DFT results

Na2NiO4Pb (#10); r²SCAN; lattice constant a 5.441 Å; lattice parameter b 3.235 Å; unit-cell edge length c 5.671 Å
ordered Cd0.75Zn0.25S0.125Se0.875 (#156); r²SCAN; lattice constant a 4.222 Å; unit-cell edge length c 27.83 Å
ordered Mg0.375Cd0.625Te (#6), Bi_{Te} (site 4 of 8), 1 of 16 replaced; r²SCAN; lattice constant a 7.960 Å; lattice parameter b 4.616 Å; unit-cell edge length c 15.41 Å; average of the 4 shortest interatomic distances from the doping site 2.870 Å; volumetric strain based on volume per atom 0.491 %
MoSSe3Ti (#187), Sb_{Ti}, 1 of 6 replaced; r2SCAN+D3(BJ); lattice constant a 3.376 Å; unit-cell edge length c 25.38 Å; average of the 6 shortest interatomic distances from the doping site 2.683 Å; volumetric strain based on volume per atom 1.694 %
ordered Cd0.6Zn0.4S0.4Se0.6 (#8); r²SCAN; lattice constant a 7.126 Å; lattice parameter b 4.114 Å; unit-cell edge length c 17.18 Å
Pd13Au3 (Amm2), Fe substituting for Pd (site 1 of 7), 1 in 26; PBEsol; lattice constant a 7.768 Å; lattice parameter b 7.842 Å; unit-cell edge length c 7.849 Å; average of the 12 shortest interatomic distances from the doping site 2.720 Å; volumetric strain based on volume per atom -0.426 %
ilmenite nickel titanate (#148); HSE06 (remark: not the ground state); lattice constant a 5.023 Å; unit-cell edge length c 13.79 Å [expt.: a = 5.03, c = 13.784 Å (295 K, powder X-ray diffraction)]
Cu2MgSe4Si (#31), W_{Si}, W doping level: 25%; HSE06; lattice constant a 8.022 Å; lattice parameter b 6.861 Å; unit-cell edge length c 6.569 Å; average of the 4 shortest interatomic distances from the doping site 2.423 Å; volumetric strain based on volume per atom 1.341 %
B2NP (#115); r²SCAN; lattice constant a 2.904 Å; unit-cell edge length c 8.170 Å
alpha-tellurium dioxide (#92), Li_{Te}, Li doping level: 6.25%; r²SCAN; lattice constant a 4.847 Å; unit-cell edge length c 7.431 Å; average of the 4 shortest interatomic distances from the doping site 2.110 Å; volumetric strain based on volume per atom -3.431 %
β-gallium telluride, Be_{Te}, Be doping level: 6.25%; r2SCAN+rVV10; lattice constant a 4.059 Å; unit-cell edge length c 16.76 Å; average of the 3 shortest interatomic distances from the doping site 2.312 Å; volumetric strain based on volume per atom -1.787 %
ordered Mg0.75Zn0.25Se (#215); HSE06; lattice constant a 5.892 Å
Ge2InNaO6 pyroxene, P_{O} (2-fold site), 1 of 24 replaced; HSE06; lattice constant a 10.32 Å; lattice parameter b 9.284 Å; unit-cell edge length c 5.704 Å; average of the 2 shortest interatomic distances from the doping site 2.240 Å; volumetric strain based on volume per atom 2.412 %
Ga9Mg2Zn (#123); r²SCAN; lattice constant a 4.123 Å; unit-cell edge length c 12.36 Å
Pb3TiO5 (P21); HSE06; lattice constant a 5.548 Å; lattice parameter b 10.71 Å; unit-cell edge length c 5.716 Å; conventional unit cell angle β 94.11 deg
SSe4TeZr3 (#156), I_{S}, 1 of 4 replaced; r2SCAN+D3(BJ); lattice constant a 3.802 Å; unit-cell edge length c 19.00 Å; average of the 3 shortest interatomic distances from the doping site 2.977 Å; volumetric strain based on volume per atom 1.938 %